DFT results

According to PBE, ErZr4Fe5Sn5 (space group R3m) has a lattice constant a of 4.443 Å and a lattice constant c of 54.71 Å.

At the PBEsol level, Mg3HgZn2S6 (space group P1) (Cm order with 40% unlike pairs) shows a lattice constant a of 3.947 Å, a lattice constant b of 7.554 Å, a lattice constant c of 9.447 Å, a density of 3.779 g/cm³ and a mean distance to the nearest neighbour of 2.383 Å.

At the r²SCAN+D3(BJ) level, MgCu2F12 (space group P-4m2) (at 2 GPa) shows a lattice constant a of 5.520 Å, a lattice constant c of 5.923 Å, a density of 3.490 g/cm³, a mean distance to the nearest neighbour of 1.802 Å, a shortest distance from Cu to its first shell of neighbours of 1.735 Å and a longest distance from Cu to its first shell of neighbours of 1.785 Å.

At the HSE06 level, CsLiZrF6 (space group P312) (-3% biaxial strain in the (0001) plane) shows a lattice constant a of 5.340 Å, a lattice constant c of 6.671 Å, a density of 3.478 g/cm³, a mean distance to the nearest neighbour of 2.121 Å, a shortest distance from Li to its first shell of neighbours of 2.025 Å and a longest distance from Li to its first shell of neighbours of 2.025 Å.

At the r²SCAN level, ZrNb2WC4 (space group R3m) shows a lattice constant a of 3.182 Å, a lattice constant c of 31.17 Å, a density of 9.276 g/cm³ and a mean distance to the nearest neighbour of 2.232 Å.

At the r²SCAN level, KAg2PO4 (space group I-42m) shows a lattice constant a of 5.798 Å, a lattice constant c of 6.827 Å, a density of 5.062 g/cm³ and a mean distance to the nearest neighbour of 1.909 Å.

At the r²SCAN level, Cu4S3 (space group I41/amd) shows a lattice constant a of 6.765 Å, a lattice constant c of 11.68 Å, a density of 4.355 g/cm³ and a mean distance to the nearest neighbour of 2.179 Å.

At the r²SCAN level, Ca2Pt2GaSn3 (space group Cm) (at 0.5 GPa) shows a lattice constant a of 10.78 Å, a lattice constant b of 4.384 Å, a lattice constant c of 7.352 Å, a density of 8.564 g/cm³ and a mean distance to the nearest neighbour of 2.779 Å.

At the r²SCAN level, CuZnAs (space group P63mc) (-4.5% biaxial strain in the (11-20) plane) shows a lattice constant a of 4.047 Å, a lattice constant c of 6.821 Å, a density of 6.742 g/cm³, a mean distance to the nearest neighbour of 2.355 Å, a shortest distance from As to its first shell of neighbours of 2.349 Å and a longest distance from As to its first shell of neighbours of 2.680 Å.

According to r²SCAN, Ga2S3 (space group Cm) has a lattice constant a of 16.03 Å, a lattice constant b of 3.676 Å, a lattice constant c of 8.977 Å, a density of 3.253 g/cm³, a mean distance to the nearest neighbour of 2.238 Å and a β of the conventional cell of 114.6 °. When Ga2S3 (α) is measured, the density is 3.65 g/cm³.

According to HSE06, SrNb6O16 (space group Amm2) has a lattice constant a of 3.837 Å, a lattice constant b of 10.35 Å, a lattice constant c of 14.80 Å, a density of 5.094 g/cm³ and a mean distance to the nearest neighbour of 1.948 Å. In experiments on it, a = 3.954, b = 10.187, c = 14.786 Å (powder X-ray diffraction, on the paper's own axes).

At the PBEsol level, Nb5Mo4Fe (space group P4/mmm) shows a lattice constant a of 3.173 Å, a lattice constant c of 15.74 Å, a density of 9.470 g/cm³ and a mean distance to the nearest neighbour of 2.733 Å.